Calculated properties

Q: What does DFT (PBEsol) give for orthorhombic PdNiSi2 (space group Pmn21, no. 31)?
A: The enthalpy of formation is -0.56 eV per atom.

Q: What does MACE-MPA-0 (machine-learned potential) give for TaSiCSn (space group P3m1)?
A: The enthalpy of formation is 0.48 eV per atom.

Experiment gives Si (Fd-3m) a shear modulus of 66.5 GPa, a Young's modulus of 179 GPa, a C11 of 166 GPa (diamond, single crystal, pure), a C12 of 63.9 GPa (diamond cubic, single crystal, 300 K, picosecond acoustics phonon imaging) and a C44 of 79 GPa (298 K).
Task: estimate the DFT (PBEsol) result for diamond cubic silicon.
Answer: Voigt–Reuss–Hill shear modulus 61.62 GPa, modulus of elasticity (Hill average) 151.6 GPa, elastic stiffness constant C11 156.4 GPa, elastic stiffness constant C12 62.37 GPa and elastic stiffness constant C44 73.84 GPa

Task: estimate the DFT (PBE) result for HfZr2TiO8 (space group Cm).
Answer: average electron effective mass 1.02 m0

Q: What does r2SCAN+rVV10 give for rhombohedral ScSb3Se2Te4 (space group R3m, no. 160)?
A: The theoretical band gap is 0.27 eV.

As measured, Si0.5Ge0.5 (diamond-type random alloy, Fd-3m) has a highest zone-centre phonon of 490 cm⁻¹ (film, 300 K, Raman scattering).
Q: What does Tersoff (force field) give for wurtzite SiGe (space group P63mc, no. 186) (-0.8% biaxial strain in the (0001) plane) (remark: without LO-TO splitting)?
A: The highest-frequency Γ mode without LO–TO splitting is 455 cm^-1.

Q: What does MACE-MPA-0 (machine-learned potential) give for orthorhombic Sr2HfPbO6 (space group Amm2, no. 38) (remark: without LO-TO splitting)?
A: The highest-frequency Γ mode without LO–TO splitting is 699 cm^-1.

Task: estimate the PET-OMat-S (machine-learned potential) result for orthorhombic PdPtNi6 (space group Pmm2, no. 25) (remark: without LO-TO splitting).
Answer: highest-frequency Γ mode without LO–TO splitting 257 cm^-1

Q: What does DFT (LDA) give for trigonal Cd2HgSe3 (space group P3m1, no. 156) (remark: doubtful)?
A: The elastic stiffness constant C44 is 10.07 GPa, the Poisson's ratio (Voigt–Reuss–Hill average) is 0.411, the longitudinal acoustic velocity (polycrystalline average) is 3.477 km s⁻¹, the transverse elastic wave velocity in the polycrystal is 1.353 km s⁻¹ and the Θ_D (elastic) is 151.9 K.

Q: What does DFT (LDA) give for monoclinic CrMnB8 (space group C2/m, no. 12) (+1.5% biaxial strain in the (001) plane)?
A: The density of states N(E) averaged over approximately E_F ± 0.2 eV is 0.184 states/eV per atom, the spin polarization near the Fermi level is 29.75 % and the maximum local spin moment is 0.592 Bohr magnetons.

Q: What does AM05 give for Sc2InN3 (space group Immm) (-3.6% uniaxial strain along [100])?
A: The average electron effective mass is 0.39 m0.

Task: estimate the DFT (LDA) result for orthorhombic AlBN2 (space group Pmc21, no. 26) (+2% uniaxial strain along [100]).
Answer: V/N 7.9 Å³ per atom